DFT results

r2SCAN+U gives MnWF$_{5}$ (Cm) a ρ of 5.58 g/cm3. PBE gives Zr3FeOs5 (R-3m) a ρ of 14.28 g/cm3, an E$_{hull}$ (compound itself excluded from the hull) of 10 meV atom⁻¹, an E$_{coh}$ of 7.65 eV atom⁻¹ and a total density of states (TDOS) at E$_{F}$ of 0.92 per eV per atom. r²SCAN predicts that LuMg (Fd$\bar{3}$m) has a bulk modulus B of 43 GPa. r²SCAN gives WMnCo$_{6}$ (P$\bar{6}$m2) a heat of formation of 0.14 eV atom⁻¹. r²SCAN predicts that Cs$_{3}$Mn$_{2}$AuO$_{4}$ (Pmna) has a heat of formation of -1.48 eV atom⁻¹. PBE gives Zr$_{4}$TiRu$_{6}$As$_{6}$ (Im$\bar{3}$m) a heat of formation of -0.70 eV atom⁻¹. a learned potential, on a structure that the potential relaxed and DFT didn't predicts that Li3NbSiN4 (I-4) has a MLIP-relaxed volume (no DFT relaxation) of 11.24 Å^3/atom, a MLFF formation energy E$_{form}$ of the MLFF-optimised structure without DFT re-optimisation of -0.937 eV atom⁻¹ and a ΔE$_{MLIP}$ vs. competing phases (MLIP-relaxed, not DFT-relaxed) of 118 meV atom⁻¹. r²SCAN gives MnNiGe (F-43m) a cell volume per atom of 14.5 Å^3/atom. r²SCAN gives LuThRu (Pnma) a cell volume per atom of 24.6 Å^3/atom. When ScAl2 (C15 (Cu2Mg type), Fd-3m) is measured, the band gap is 0 eV (a metal, no gap). r²SCAN predicts that ScAl$_{2}$ (P6/mmm) has a calculated bandgap of 0.00 eV. Experimentally, PrO2 (Fm-3m) has a formation enthalpy of -974.9 kJ/mol (298 K). r²SCAN gives Pr2O2(O2) (C2/c) a heat of formation of -2.94 eV atom⁻¹. r²SCAN predicts that CsCd$_{2}$ScTe$_{4}$ (P3m1) has a calculated bandgap of 1.31 eV. the Hubbard-I limit (on PBEsol, with multiplets scaled as the lanthanides' are) predicts that U$_{3}$ZrN$_{4}$S$_{2}$ (P$\bar{3}$m1) has a valency of the f-element ion within the Hubbard-I approximation of 4 and an energy cost of promoting an electron from the occupied bands into the f states within Hubbard-I of 2.1 eV. r²SCAN gives TiFeCo2 (Fm-3m) a bulk modulus B of 180 GPa. PBE predicts that CaClF (calcium fluorochloride) (Pnma) has a heat of formation of -3.14 eV atom⁻¹. PBE gives GeSi$_{2}$O$_{6}$ (C2/c) a ρ of 2.96 g/cm3, an E$_{hull}$ (compound itself excluded from the hull) of 22 meV atom⁻¹ and an E$_{coh}$ of 5.88 eV atom⁻¹. r²SCAN gives ScPtAu (I4mm) a heat of formation of -0.98 eV atom⁻¹. r²SCAN predicts that Ag$_{2}$ZnIn$_{2}$S$_{5}$ (Cm) has a mass fraction released as S in the first step of 3.8 %. Experiment gives SnBr2 (Pnma) a band gap of 3.4 eV (powder, 300 K, diffuse reflectance). DD-r2SCANH with spin-orbit coupling predicts that SnBr2 (C2/m) has a calculated bandgap of 2.88 eV. r²SCAN gives Mn$_{3}$FeSnSb$_{3}$ (C2/c) a net magnetization of 1.67 μ_B/atom. r²SCAN gives Li$_{2}$BaSn (Pmmn) a cell volume per atom of 28.5 Å^3/atom. r2SCAN+rVV10 predicts that MgZr(PO$_{4}$)$_{2}$·4H$_{2}$O (P$\bar{1}$) has a net magnetization of 0.00 μ_B/atom. r2SCAN+rVV10 predicts that La$_{3}$Te$_{2}$I$_{2}$ (R$\bar{3}$m) has a net magnetization of 0.00 μ_B/atom. r²SCAN predicts that ScZrF6 (R-3m) has a net magnetization of 0.00 μ_B/atom.